Simulation summary

At the AK13 level, cubic CsNaTe (No. 216) (remark: doubtful) shows an orientationally averaged effective hole mass (harmonic average) of 3.450 m_e. According to PBEsol, orthorhombic Mg₂BaS₃ (No. 71) has a mean atomic volume of 22.5 Å3/atom. At the PBEsol level, YCu3P (I4mm) (on the lattice of YRh3P) shows a ρλ along the c-axis of 10.40 10⁻¹⁶ Ω m². At the PBEsol level, zircon-type lanthanum orthovanadate (at 1.5 GPa) shows a lowest zone-center optical phonon frequency (negative if imaginary) of 69.71 cm^-1, a direction-averaged optical dielectric constant of 4.281, a mean long-wavelength refractive index of 2.069 and a ne − no of 0.226. At the WC level, L12 PbPt₃ (No. 221) shows a lowest zone-center optical phonon frequency (negative if imaginary) of 82.62 cm^-1. According to GW (G₀W₀@HSE06), wolframite-type ScTaO4 (P2/c) (-2% uniaxial strain along [010]) has a computed smallest direct gap of 6.483 eV. At the AM05 level, Zn2GeSiN4 (I-42m) shows a computed smallest direct gap of 1.926 eV. At the optB88-vdW level, cubic Ga₂La (No. 227) shows a density of states within about 0.2 eV of the Fermi energy of 0.617 states/eV per atom. According to r²SCAN+D3(BJ), tetragonal Sr₂SiGeN₄ (No. 82) has a mean atomic volume of 13.5 Å3/atom. At the PET-OMAD-S (machine-learned potential) level, monoclinic Hg₆SeSTe₄ (No. 5) shows an E_form of -0.12 eV atom⁻¹. At the r²SCAN+rVV10 level, rhombohedral HfSe₂ (hafnium(IV) selenide) (No. 166) (on the lattice of TiSe2) shows an average distance from each atom to its closest neighbor of 2.620 angstrom and a ⟨dNN⟩ (Hf site, 6-fold coordination) of 2.620 angstrom. At the PBEsol level, rhombohedral Zn₅HgS₄Te₂ (No. 146) (+4.5% shear strain between [11-20] and [0001]) shows a strain energy of 3.089 meV atom⁻¹ and a τ of 0.957 GPa. According to SCAN, hexagonal Al₆Ga₂Co (No. 189) has a computed band gap of 0.00 eV. At the PBEsol level, tetragonal Zn₂Ni₃CoSc₆ (No. 107) (remark: without LO-TO splitting) shows a highest optical phonon frequency at Γ of 278 cm^-1. According to WC, hexagonal NiBaSe₃ (No. 194) has a computed band gap of 0.00 eV. According to PET-OMAD-S (machine-learned potential), rhombohedral IrKSe₂ (No. 166) has a C44 of 28.18 GPa, a ν_VRH of 0.276, an aggregate compressional wave velocity VP of 3.795 km/s, a S-wave velocity of the polycrystalline material of 2.111 km/s and an elastic Debye temperature θD of 249.1 K. According to PBEsol, PbHgSTe (Cm) (remark: doubtful: the gap is so narrow that the bands may be inverted) has an orientationally averaged effective hole mass (harmonic average) of 0.553 m_e. According to PBEsol, geikielite (magnesium titanium trioxide) (-4.5% uniaxial strain along [0001]) has a strain energy of 15.80 meV atom⁻¹ and a σ (uniaxial, tension positive) of -10.69 GPa. According to vdW-DF3-opt1, orthorhombic CrB₄ (chromium tetraboride) (No. 71) has a density of states within about 0.2 eV of the Fermi energy of 0.110 states/eV per atom. According to PBEsol+SOC, cubic InFe₂Ge (No. 225) (remark: not the ground state) has a density of states within about 0.2 eV of the Fermi energy of 1.420 states/eV per atom, a maximum site-projected spin moment of 1.611 Bohr magnetons and a largest orbital moment magnitude on any atom of 0.070 Bohr magnetons. At the HSE06 level, rhombohedral Al₄PAs₃ (No. 160) shows a computed band gap of 2.08 eV. According to WC, tetragonal CdK₂SiTe₄ (No. 121) (+2.4% shear strain between [110] and [001]) has a strain energy of 0.460 meV atom⁻¹ and a τ of 0.195 GPa. At the RS-DDH level, tetragonal Zr₂HfSiO₈ (No. 111) shows a computed band gap of 5.98 eV. At the r²SCAN+rVV10 level, monoclinic Fe₂B (iron hemiboride) (No. 12) shows a density of states within about 0.2 eV of the Fermi energy of 0.456 states/eV per atom, a spin polarization near the Fermi level of -38.23 % and a maximum site-projected spin moment of 2.446 Bohr magnetons. In experiments on Fe2B (tetragonal CuAl2-type, I4/mcm), the ordered moment is 1.9 μB (for Fe). At the MS0 level, monoclinic SrAl₂O₄ (strontium monoaluminate) (No. 5) shows an E_form of -3.28 eV atom⁻¹. In experiments on SrAl2O4 (P21), the formation enthalpy is -2325 kJ/mol (298 K, Barin's thermochemical tables). At the rVV10 level, NaVOCl4 (C2) shows an E_form of -1.72 eV atom⁻¹. At the PBEsol level, tetragonal Ni₂SrBaSi₂ (No. 99) shows a computed band gap of 0.00 eV. According to r2SCAN, rhombohedral Zn₃HgS₃Te (No. 160) (-1.6% uniaxial strain along [1-100]) (remark: doubtful: the cells may differ in a second way, such as a distortion that only some of them made, so their differences needn't come from the stated change; without LO-TO splitting) has a highest optical phonon frequency at Γ of 328 cm^-1. At the PBEsol on HSE06 bands + spin-orbit coupling level, AlBNP (P3m1) (at 10 GPa) shows an isotropic average of the electron mobility at T = 300 K of 401.0 cm2/V·s, an electron mobility perpendicular to the c axis at 300 K of 342.3 cm2/V·s, an electron mobility μe in the c direction at 300 K of 518.5 cm2/V·s, a hole mobility at 300 K averaged over x, y and z of 209.4 cm2/V·s, a hole mobility within the (001) plane at 300 K of 286.4 cm2/V·s and a hole mobility along the c axis at 300 K of 55.30 cm2/V·s. At the HISS+SOC level, rhombohedral PdIrO₂ (No. 166) shows a density of states within about 0.2 eV of the Fermi energy of 0.091 states/eV per atom. According to PET-MAD-S 1.6 (machine-learned potential), hexagonal AgZrMg (No. 194) has a bulk elastic modulus of 78 GPa. At the SevenNet-0 (machine-learned potential) level, tetragonal CrBa₂SbSO₅ (No. 107) shows a bulk elastic modulus of 114 GPa.